Calculated properties

| formula | space group | case | functional | remark | result | experiment |
|---|---|---|---|---|---|---|
| MgTiSe3 | R-3 | - | PET-OMat-S (machine-learned potential) | - | frequency of the lowest Γ-point optical mode (negative values denote imaginary frequencies) 67.19 cm^-1 | - |
| Ti2TaGe3 | Pmmm | - | HSE12s | - | frequency of the lowest Γ-point optical mode (negative values denote imaginary frequencies) -102.1 cm^-1 | - |
| tetragonal HfIr2Si2 | I4/mmm, no. 139 | - | DFT-PBEsol | - | volume per atom 15.2 Å³ per atom | - |
| tetragonal SrMg2H6 | P4/mmm, no. 123 | - | optB86b-vdW | without LO-TO splitting | ω_max(Γ) 1772 cm^-1 | - |
| triclinic KSnSe2S | P-1, no. 2 | - | DFT-HSE06 | doubtful: it relaxed to a cell whose proportions differ from the given one's by over 8% | formation energy -0.71 eV per atom | - |
| tetragonal MgPt6Al | P4/mmm, no. 123 | - | MACE-MPA-0 (machine-learned potential) | without LO-TO splitting | ω_max(Γ) 262 cm^-1 | - |
| CsPbTlCl6 | P312 | +1% biaxial strain in the (11-20) plane | r2SCAN+SOC | - | strain-induced change in total energy 0.190 meV/atom; half-trace of the in-plane stress tensor (compression negative) 0.083 GPa | - |
| tetragonal Rh2CdIn | P4/mmm, no. 123 | - | r2SCAN+SOC | - | formation energy -0.38 eV per atom | - |
| monoclinic Sc6Bi2SbS3 | C2/m, no. 12 | uniaxial strain ε = -1.6% along [010] | r2SCAN+D3(BJ)-ATM+SOC | - | density of states within about 0.4 eV of the Fermi energy 0.486 states/eV per atom; strain-induced change in total energy 1.815 meV/atom; axial stress under uniaxial loading (tensile positive) -1.749 GPa | - |
| tetragonal Al2S2Se | I4_1md, no. 109 | - | DFT-HSE06 | - | stiffness matrix element C33 54.20 GPa; stiffness matrix element C44 22.73 GPa; Poisson's ratio ν_H in the Hill approximation 0.221; polycrystalline longitudinal elastic wave velocity v_l 4.742 km/s; transverse sound velocity v_t of the polycrystalline aggregate 2.838 km/s; Debye temperature from elastic constants 321.2 K | - |
| orthorhombic TeO2 | Fdd2, no. 43 | - | HSEsol | - | computed minimum direct band gap 5.179 eV | TeO2 (alpha-TeO2 (paratellurite), P41212): smallest direct gap 3.79 eV (powder, diffuse reflectance spectroscopy) |
| monoclinic MgCd3S3Se | Cm, no. 8 | - | DFT-r2SCAN | - | direction-averaged hole mass m_h (harmonic mean) 0.423 m_0 | - |
| orthorhombic MgTiO3 | Cmcm, no. 63 | - | rigid-ion Morse (force field) | - | volume per atom 10.1 Å³ per atom | MgTiO3 (R-3): volume 10.25 Å³/atom (diffraction) |
| 15R-SiC | R3m, no. 160 | at p = 15 GPa | DFT-r2SCAN | - | volume per atom 9.7 Å³ per atom | SiC (P3m1) at ambient pressure: volume 10.34 Å³/atom (diffraction) |
| monoclinic Cd3HgZn2Te6 | Cm, no. 8 | +3% biaxial (100) strain at constant perpendicular cell length | Stillinger-Weber (force field) | - | strain-induced change in total energy 17.74 meV/atom; half-trace of the in-plane stress tensor (compression negative) 2.831 GPa | - |
| rhombohedral ScInN2 | R-3m, no. 166 | at p = 5 GPa | DFT-r2SCAN | without LO-TO splitting | ω_max(Γ) 617 cm^-1 | - |
| cubic NbNi3 | Pm-3n, no. 223 | - | DFT-PBEsol | doubtful: the cell is unstable against strain in DFT | stiffness matrix element C11 404.5 GPa; stiffness matrix element C12 136.8 GPa; stiffness matrix element C44 -29.57 GPa | - |
| orthorhombic ScTi2N | Cmmm, no. 65 | - | DFT-PBEsol | - | formation energy -1.03 eV per atom | - |
| orthorhombic Au2SnGeTe4 | Fmm2, no. 42 | lattice parameters set to Ag2SnGeTe4 values | DFT-r2SCAN | without LO-TO splitting | ω_max(Γ) 207 cm^-1 | - |
| rhombohedral Be2CdZn2Te5 | R3m, no. 160 | - | DFT-PBEsol | - | formation energy -0.33 eV per atom | - |
| orthorhombic GaO | Imm2, no. 44 | - | DFT-r2SCAN | without LO-TO splitting | ω_max(Γ) 647 cm^-1 | - |
| tetragonal K3CdH5 | I4/mcm, no. 140 | - | mBEEF | - | direction-averaged hole mass m_h (harmonic mean) 3.101 m_0 | - |
| MgSc2HfO6 | R3 | - | MVS | doubtful | m_e* 2.36 m_0 | - |
| tetragonal MoAl2Cu | P4/mmm, no. 123 | - | PET-OMat-S (machine-learned potential) | - | stiffness matrix element C44 71.89 GPa; Poisson's ratio ν_H in the Hill approximation 0.360; polycrystalline longitudinal elastic wave velocity v_l 5.633 km/s; transverse sound velocity v_t of the polycrystalline aggregate 2.634 km/s; Debye temperature from elastic constants 363.2 K | - |
| tetragonal In2Al2PSb3 | P-4m2, no. 115 | - | GAM | - | frequency of the lowest Γ-point optical mode (negative values denote imaginary frequencies) 48.74 cm^-1 | - |
| LiScCl4 | P2/m | - | r2SCAN+D3(BJ) | without LO-TO splitting | ω_max(Γ) 381 cm^-1 | - |
| trigonal ScAgTe2 | P3m1, no. 156 | - | PET-OMat-S (machine-learned potential) | - | formation energy -0.77 eV per atom | - |
| GaAl3AsSb3 | Amm2 | at 1 GPa | DFT-HSE06 | - | volume per atom 27.2 Å³ per atom | - |
| orthorhombic Al3BP3Sb | Pmm2, no. 25 | - | DFT-r2SCAN | - | density of states within about 0.4 eV of the Fermi energy 0.064 states/eV per atom | - |
| eta-AuSn4 | Ccce, no. 68 | - | DFT-r2SCAN | - | cell length a 6.490 Å; b 12.03 Å; length of lattice vector c 6.534 Å; density 8.748 g cm⁻³; mean NN distance 2.891 Å; shortest Au–X distance (X in the first shell) 2.891 Å | a = 6.547, b = 11.757, c = 6.496 Å (X-ray diffraction, on the paper's own axes); AuSn4 (Aea2): density 8.931 g/cm³ (297.8 K, specific gravity of alloy at this composition) |
| triclinic ZnTiF6 | P-1, no. 2 | - | MS1 | doubtful: it includes the strain energy of another functional's geometry | formation energy -3.00 eV per atom | - |
| monoclinic K2MgZnSTe2 | Cm, no. 8 | - | DFT-r2SCAN | - | formation energy -1.17 eV per atom | - |